crystal, space group, case, functional, calculated Eg (direct) [eV], measured
InGaPAs, R3m, -, HSEsol, 0.616, -
CsSrBr3, P1, at 2 GPa, GW (G₀W₀@PBE), 6.600, -
ordered CdS0.75Se0.25, P3m1, -, LDA+U, 0.627, -
Hf3TeSSe4, Cm, -, vdW-DF-cx, 1.079, -
ordered Ge0.3Si0.7, Imm2, -, GGA-PBEsol, 0.670, -
Mg6SeTe5, Cmmm, -, PBEsol+D3(BJ), 0.623, -
Li2GeTeO6, R3, -, HSE06@PBE, 3.223, "band gap 4.65 eV (powder, diffuse reflectance)"
Ge3Sb2S3Te3, Cm, -0.75% biaxial strain in the (100) plane, r²SCAN, 0.639, -
ordered Sc0.5Al0.5N, P-3m1, -, PBE0, 3.221, -
MgO, -, -1.5% uniaxial strain along [111], GW (G₀W₀@PBE), 6.867, "unstrained MgO (magnesia, Fm-3m): band gap 7.8 eV"
Na2H3CO4F, P21/m, "+2% biaxial strain in the (010) plane, other dimensions held", HSE06@PBE, 7.021, -
ordered Ba1.5Sr0.5OCl2, Cm, -, HSE06@PBE, 5.088, -
PbTiO2S, Pmm2, at 3 GPa, GGA-PBE, 0.941, -
Mg2ZnO3, P-3m1, "-1.5% uniaxial strain along [0001], other dimensions held", HSE, 5.219, -
ordered Cd0.5Zn0.5S, P-4m2, -, r²SCAN, 1.916, -
Rb2TlScCl6, Fm-3m, -, WC, 3.177, -
AlBN2, P-62m, -, HSE06@PBE, 3.967, -
GeSiN2O, P21, "+3% biaxial strain in the (100) plane, other dimensions held", GGA-PBE, 2.996, -
orthorhombic CsPbBr3, -, "+2.4% biaxial strain in the (001) plane, other dimensions held", PBE0, 4.538, -
In3GaN4, Pm, -, HSEsol, 0.992, -
ordered Ge0.5Si0.5O2, P-421m, -, DFT-LDA, 2.574, -
ordered W0.5Mo0.5SSe, P-6m2, -, r2SCAN+rVV10, 0.695, "W0.5Mo0.5SSe (alloy, P63/mmc): optical gap 1.74 eV (nanostructure, UV-Vis absorbance)"
ordered Ga0.75Al0.25P0.5Sb0.5, Amm2, -, GW (G₀W₀@PBE), 0.725, -
BiScSTe2, -, "sheet, +1% biaxial strain in its plane", WC, 0.836, -